Calculated properties

When RuFe in Cmmm (at 8 GPa) is calculated with GGA-PBEsol, the density of states N(E) averaged over approximately E$_{F}$ ± 0.2 eV is 1.276 states/eV per atom, the average Fermi velocity is 3.691 10⁵ m/s, the spin polarisation of the electronic states near the Fermi level is 1.76 % and the max. atomic spin moment m$_{s}$ is 2.646 Bohr magnetons.
We ran SevenNet-l3i5 (machine-learned potential) on NbAs in No. 109 (+1.2% uniaxial strain along [001]) and found that its lowest zone-center optical phonon frequency (negative if imaginary) is 127.7 cm-1.
We ran PET-OMat-S (machine-learned potential) on In$_{4}$Sb$_{3}$P in No. 215 and found that its lowest zone-center optical phonon frequency (negative if imaginary) is 37.10 cm-1.
When Ti$_{2}$TaAl$_{3}$ in No. 47 is calculated with LDA, the computed VBM–CBM gap is 0.00 eV.
We ran WC on L12 PdCu$_{3}$ and found that its density of states N(E) averaged over approximately E$_{F}$ ± 0.2 eV is 0.378 states/eV per atom and its average Fermi velocity is 6.210 10⁵ m/s.
We ran r²SCAN on MnO$_{2}$ in No. 102 (at 12 GPa) and found that its cell parameter a is 4.320 Å, its cell length c is 2.827 Å, its density is 5.473 g/cm3, its avg. NN distance r$_{NN}$ is 1.840 Å, its shortest Mn–neighbor distance in the first coordination shell is 1.840 Å and its longest Mn bond length in the first coordination shell is 1.863 Å. Measurements on MnO2 (pyrolusite (beta, rutile type), P42/mnm) at ambient pressure find a density of 5 g/cm³ (approximate value).
We ran optB88-vdW on MgGeO$_{2}$ in No. 99 (at 1.5 GPa) (remark: doubtful) and found that its reciprocal of the direction-averaged inverse hole effective mass is 1.827 mₑ.
We ran LDA on CaTiO$_{3}$ in No. 99 (remark: doubtful: it relaxed to a cell whose proportions differ from the given one's by over 8%) and found that its mean atomic volume is 11.3 Å³ per atom. Experimentally, CaTiO3 (Pnma) has a volume of 11.18 Å³/atom (diffraction).
When Ge$_{3}$Si$_{3}$N$_{8}$ in No. 166 (+1% biaxial strain in the (0001) plane) is calculated with RPBE, the CBM effective mass is 0.30 mₑ.
We ran PBE+D3(BJ) on GaAlO$_{3}$ in No. 161 (-3% biaxial strain in the (0001) plane) and found that its CBM effective mass is 0.35 mₑ.
When PtSi in P4/nmm is calculated with r²SCAN, the mean atomic volume is 14.5 Å³ per atom. When PtSi (Pnma) is measured, the volume is 14.79 Å³/atom (diffraction).
We ran HSE on CuBiBr$_{2}$I$_{2}$ in No. 10 (at 6 GPa) and found that its computed VBM–CBM gap is 0.86 eV.